Computed values

At the r2SCAN meta-GGA level, the (110) facet of cubic SnCoGe (tin cobalt germanide) (F-43m) (film thickness 14.5 Å) shows a computed bandgap energy of 0.00 eV.

According to r2SCAN meta-GGA, the (10-10) facet of trigonal Zr3RuRh2 intermetallic (P-3m1) (film thickness 4.0 Å) has a computed bandgap energy of 0.00 eV.

According to r2SCAN meta-GGA, the (100) facet of orthorhombic KAgF3 (potassium silver fluoride) (Pnma) (film thickness 6.2 Å) has a computed bandgap energy of 0.00 eV.

According to HISS, the (100) facet of tetragonal Sc4TiN4 (scandium titanium nitride) (I4/m) (film thickness 13.9 Å) has a computed bandgap energy of 0.00 eV.

At the r2SCAN meta-GGA level, a (110)-oriented monoclinic Ga2Si2O7 surface (C2/m) (film thickness 9.7 Å) shows a computed bandgap energy of 3.82 eV.

At the r2SCAN meta-GGA level, orthorhombic CoB (cobalt boride) (Pnma) shows a computed bandgap energy of 0.00 eV. As measured, CoB (Pnma) has a band gap of 0 eV (a metal, no gap).

According to PBEsol+DMFT, cubic Sc2RuNi intermetallic (Fm-3m) has a computed bandgap energy of 0.00 eV.

At the r2SCAN meta-GGA level, the (100) facet of orthorhombic Sr2ZnSb2 (strontium zinc antimonide) (Cmc2_1) (film thickness 9.2 Å) shows a computed bandgap energy of 0.98 eV.

According to HSE06 hybrid DFT, a (001)-cut slab of Au2Cu3 intermetallic (~15 Å thick, outermost Au replaced by Li) has a computed bandgap energy of 0.00 eV.

At the HSE12 level, tetragonal CaLa2O2 (calcium lanthanum oxide) (I4/mmm) shows a computed bandgap energy of 0.00 eV.

According to r2SCAN+SOC, tetragonal Hf2PdCu intermetallic (P4/mmm) has a computed bandgap energy of 0.00 eV.

According to rVV10, an atomically thin sheet of trigonal Nb3TeI7 (P3m1) (1L nanosheet) has a computed bandgap energy of 0.59 eV.

At the HSE03 level, monoclinic Zn2Sn2PSb3 (C2) shows a computed bandgap energy of 0.46 eV.

According to TM, WC-type VN (P-6m2) has a computed bandgap energy of 0.00 eV. Experimentally, VN (NaCl type, Fm-3m) has a band gap of 0 eV (a metal, no gap).

According to r2SCAN+SOC, the (0001) surface of Rh2Cu2Zn3 (R-3m) (18.1 Å film) has a computed bandgap energy of 0.00 eV.

According to HSE06 hybrid DFT, a (110)-cut slab of VRu intermetallic (approximately 8 Å thick) has a computed bandgap energy of 0.00 eV.

According to GAM, the (001) surface of Sc2ZnN (Cmcm) (13.3 Å film) has a computed bandgap energy of 0.00 eV.

At the HISS level, orthorhombic SnGeTe2 (Cmcm) shows a computed bandgap energy of 0.00 eV.

At the r2SCAN+rVV10 level, the (10-10) facet of trigonal Sr2CdO3 (strontium cadmium oxide) (P-3m1) (film thickness 15.4 Å) (remark: doubtful: the cells may differ in a second way, such as a distortion that only some of them made, so their differences needn't come from the stated change) shows a computed bandgap energy of 1.69 eV.

According to HSEsol, orthorhombic AgCu2Al intermetallic (Pmmn) has a computed bandgap energy of 0.00 eV.

According to r2SCAN meta-GGA, a (110)-cut slab of Pd2InAl intermetallic (~9 Å thick, outermost Al replaced by Hf) has a computed bandgap energy of 0.00 eV.

According to PBEsol+DMFT, the (001) facet of orthorhombic Ti2TaSi6 (titanium tantalum silicide) (C222) (film thickness 6.5 Å) has a computed bandgap energy of 0.00 eV.

At the HSE06 hybrid DFT level, tetragonal BaZrO3 (barium zirconium oxide) (I4/mcm) shows a computed bandgap energy of 4.74 eV. In the lab, BaZrO3 (cubic perovskite, Pm-3m) shows a band gap of 4.8 eV (powder, UV-visible spectroscopy).

At the HISS level, the (001) surface of Cu2Al (I41/amd) (11.1 Å film) shows a computed bandgap energy of 0.00 eV.